First-principles data

We ran DFT (PBE) on fluorite EuF2 and found that its isotropic shear modulus is 29.1 GPa, its isotropic Young's modulus is 76.1 GPa, its isotropic Poisson's ratio is 0.307, its elastic constant C11 is 111 GPa, its elastic constant C12 is 43.1 GPa and its elastic constant C13 is 43.1 GPa. In experiments on EuF2 (Fm-3m), the shear modulus is 30.79 GPa (fluorite, single crystal, 300 K, Hill average of single-crystal constants, ultrasonic pulse), the Poisson's ratio is 0.294 (fluorite, 300 K, Hill average, ultrasonic pulse), the C11 is 121.6 GPa (fluorite, single crystal, 77 K, ultrasonic) and the C12 is 50.1 GPa (fluorite, single crystal, 77 K, ultrasonic).
We ran AM05 on α-Al2O3 and found that its isotropic shear modulus is 154 GPa, its isotropic Young's modulus is 382 GPa, its isotropic Poisson's ratio is 0.236, its elastic constant C11 is 467 GPa, its elastic constant C12 is 154 GPa and its elastic constant C13 is 115 GPa. In the lab, Al2O3 (R-3c) shows a shear modulus of 162 GPa (corundum), a Young's modulus of 370 GPa (ceramic, 99.5% dense), a Poisson's ratio of 0.23, a C11 of 497.35 GPa (trigonal, single crystal, 300 K), a C12 of 163.6 GPa (single crystal, 300 K) and a C13 of 117 GPa (rhombohedral, single crystal).
When zhangpeishanite (BaClF) is calculated with vdW-DF3-opt2, the isotropic shear modulus is 21.2 GPa, the isotropic Young's modulus is 55.5 GPa, the isotropic Poisson's ratio is 0.308, the elastic constant C11 is 78.0 GPa, the elastic constant C12 is 27.9 GPa and the elastic constant C13 is 38.3 GPa. In the lab, it shows a C11 of 71.9 GPa (sound velocities), a C12 of 28.2 GPa (sound velocities) and a C13 of 31.9 GPa (sound velocities).
We ran BLYP on CdTe and found that its isotropic shear modulus is 13.1 GPa, its isotropic Young's modulus is 34.1 GPa, its isotropic Poisson's ratio is 0.305, its elastic constant C11 is 40.2 GPa, its elastic constant C12 is 23.7 GPa and its elastic constant C13 is 23.7 GPa. Measurements on it find a shear modulus of 14.2 GPa, a Young's modulus of 38.4 GPa, a Poisson's ratio of 0.4, a C11 of 53.8 GPa (293 K) and a C12 of 37.4 GPa (293 K).